Simulation summary

InGa$_3$SeS$_3$ (P3m1, #156) (-1% uniaxial strain along [0001]) was studied in PET-OMAD-S+D3(BJ) (machine-learned potential), where its energy relative to the unstrained cell equals 0.374 meV/atom and its uniaxial stress, positive in tension equals -0.567 GPa.
Within r²SCAN, InBSb$_2$ (P$\bar{4}$m2, #115) (+1% biaxial strain in the (001) plane) (remark: doubtful) is found to have a density of states within about 0.2 eV of the Fermi level of 0.069 states/eV per atom.
PdCoOS (R3m) (-2% biaxial strain in the (11-20) plane) was studied in PBE, where its mean Fermi velocity equals 3.094 10⁵ m/s, its energy relative to the unstrained cell equals 11.21 meV/atom and its mean in-plane stress, positive in tension equals -6.999 GPa.
Within PBEsol, SnSb$_2$O$_6$ (R3, #146) (R3 order with 45% unlike pairs) is found to have a volume of 15.3 Å³ per atom.
Within r²SCAN, GaTaC$_2$ (P6$_3$mc, #186) is found to have a mean electron effective mass of 0.57 electron masses.
Within revPBE, RhF$_3$ (R$\bar{3}$c, #167) is found to have a hole mass (harmonic mean over directions) of 2.752 m_e.
LiAu3 (Pm-3m) was studied in PBE, where its mean Fermi velocity equals 8.440 10⁵ m/s, its Drude plasma energy (mean over directions) equals 6.392 eV and its resistivity times mean free path, ρλ (mean over directions) equals 12.21 10⁻¹⁶ Ω m².
Within r²SCAN, a nanosheet of CrTe$_2$ (+0.8% uniaxial strain along a shortest lattice vector) is found to have a calculated band gap of 0.00 eV.
Au3CuSn4 (P2/m) (-1.6% biaxial strain in the (010) plane) was studied in LAK, where its density of states within about 0.2 eV of the Fermi level equals 0.305 states/eV per atom.
Within PET-OMAD-S (machine-learned potential), Al$_4$As$_3$Sb (R3m, #160) (+1% biaxial strain in the (0001) plane) is found to have a lowest optical phonon at the zone centre (negative if imaginary) of 48.97 cm⁻¹.
BaTiO$_3$ (Amm2, #38) (-3% biaxial strain in the (001) plane, other dimensions held) was studied in PBE, where its energy relative to the unstrained cell equals 27.20 meV/atom and its mean in-plane stress, positive in tension equals -11.86 GPa.
Within PBE, HfTiSiGeO$_8$ (I$\bar{4}$m2, #119) (remark: doubtful: it includes the strain energy of another functional's geometry) is found to have a formation energy of -2.67 eV per atom.
Within PET-MAD-S 1.6 (machine-learned potential), cubic GeTe is found to have a formation energy of -0.02 eV per atom. As measured, GeTe (R3m) has a formation enthalpy of -49.6 kJ/mol (at 298 K).
Within PBEsol, Fe2Ni3 (R-3m) (-0.75% biaxial strain in the (0001) plane) is found to have a strain normal to the (0001) plane of 0.383 %.
Within PET-MAD-S 1.6 (machine-learned potential), AuHgH$_3$ (Pm$\bar{3}$m, #221) is found to have an elastic constant C11 of 59.01 GPa, an elastic constant C12 of 84.28 GPa and an elastic constant C44 of -20.18 GPa.
Within PBEsol, LaVO$_3$ (Pm$\bar{3}$m, #221) (on the lattice of NdVO3) is found to have a mean distance to the nearest neighbour of 2.059 Å and a mean distance from the La site to its 12 nearest neighbours of 2.690 Å.
ScInAl$_2$N$_4$ (P2/m, #10) was studied in WC (remark: doubtful), where its mean electron effective mass equals 0.53 electron masses.
A nanosheet of LaTe$_2$I$_2$ (on the lattice of HfTe2I2) was studied in r²SCAN, where its ionization potential equals 5.65 eV.
ZrN (P6$_3$/mmc, #194) was studied in PBE (remark: without LO-TO splitting), where its highest zone-center phonon frequency equals 619 cm⁻¹.
Within PBEsol, Si$_2$CGe (P$\bar{4}$m2, #115) (-3% uniaxial strain along [100], other dimensions held) is found to have a calculated band gap of 0.00 eV.
Within LDA, Pb2MgSeTe2 (P-3m1) is found to have a calculated smallest direct gap of 0.654 eV.
Within PET-MAD-S 1.6 (machine-learned potential), CdSiBi$_2$ (P$\bar{4}$m2, #115) is found to have a volume of 28.7 Å³ per atom.
Ni2Al3 (P-3m1) (on the lattice of Pt2Al3) was studied in r²SCAN, where its mean distance to the nearest neighbour equals 2.542 Å and its mean distance from the Ni site to its 11 nearest neighbours equals 2.664 Å.
Within r²SCAN, Ta3VSe10 (Amm2) is found to have a formation energy of -0.46 eV per atom.